crystal	symmetry	system	observed	theory	remark	result
NaMgAs	P4/nmm	-	a = 4.422 Å	DFT (PBEsol)	-	lattice constant a 4.382 Å; lattice constant c 7.113 Å; density 2.972 g/cm³; mean distance to the nearest neighbour 2.775 Å
L21 ZrNi2Sn	-	-	density 8.82 g/cm³ (MnCu2Al type (Heusler), X-ray density, X-ray powder diffraction), a = 6.27 Å (MnCu2Al type (Heusler), X-ray powder diffraction)	DFT (PBEsol)	-	density 8.995 g/cm³; mean distance to the nearest neighbour 2.697 Å; lattice constant a 6.229 Å; mean distance from the Zr site to its 8 nearest neighbours 2.697 Å
zinc-blende gallium monophosphide	F-43m	-	bulk modulus 88 GPa (zincblende)	PET-OMAD-S (machine-learned potential)	-	bulk modulus 78 GPa
antifluorite disodium selenide	-	-	-	PBE+D3	-	calculated band gap 2.15 eV
CaAl2Ge2	P-3m1	-	-	DFT (PBEsol)	doubtful	phonon-limited resistivity at 300 K 54.0 μΩ cm
α-calcium difluoride	-	-	-	DFT-LDA	-	hole mass (harmonic mean over directions) 1.886 m_e
antifluorite dirubidium selenide	Fm-3m	-0.75% biaxial strain in the (001) plane	unstrained Rb2Se (Fm-3m): volume 42.97 Å³/atom (diffraction)	PET-OMat-S+D3(BJ) (machine-learned potential)	-	volume 42.1 Å³/atom
Ga2AlAs3	I-4m2	-	-	DFT (PBEsol)	-	mean electron mass 0.05 m_e
Ti2NbC2N	I4mm	-	-	DFT (PBEsol)	-	density of states within about 0.2 eV of the Fermi level 0.348 states/eV per atom; shear modulus (Hill average) 208.6 GPa; Young's modulus (Hill average) 506.4 GPa; elastic constant C11 567.6 GPa; elastic constant C12 190.9 GPa; elastic constant C13 129.4 GPa
ordered Mg0.5Zn0.5Se	P63mc	-	-	PET-OMAD-S+D3(BJ) (machine-learned potential)	-	shear modulus (Hill average) 18.08 GPa; Young's modulus (Hill average) 49.04 GPa; elastic constant C11 83.16 GPa; elastic constant C12 46.51 GPa; elastic constant C13 39.27 GPa; elastic constant C33 96.21 GPa
cubic aluminum monophosphide	-	-	-	DFT (PBEsol)	-	hole mass (harmonic mean over directions) 0.342 m_e; shear modulus (Hill average) 45.99 GPa; Young's modulus (Hill average) 117.3 GPa; elastic constant C11 128.3 GPa; elastic constant C12 66.13 GPa
hexagonal close-packed yttrium	-	at 4.5 GPa	-	DFT (PBEsol)	-	density of states within about 0.2 eV of the Fermi level 1.833 states/eV per atom; mean Fermi velocity 2.725 10⁵ m/s; Drude plasma energy (mean over directions) 4.619 eV; Drude plasma energy (in the basal plane) 3.939 eV; Drude plasma energy (along c) 5.744 eV; resistivity times mean free path, ρλ (mean over directions) 8.629 10⁻¹⁶ Ω m²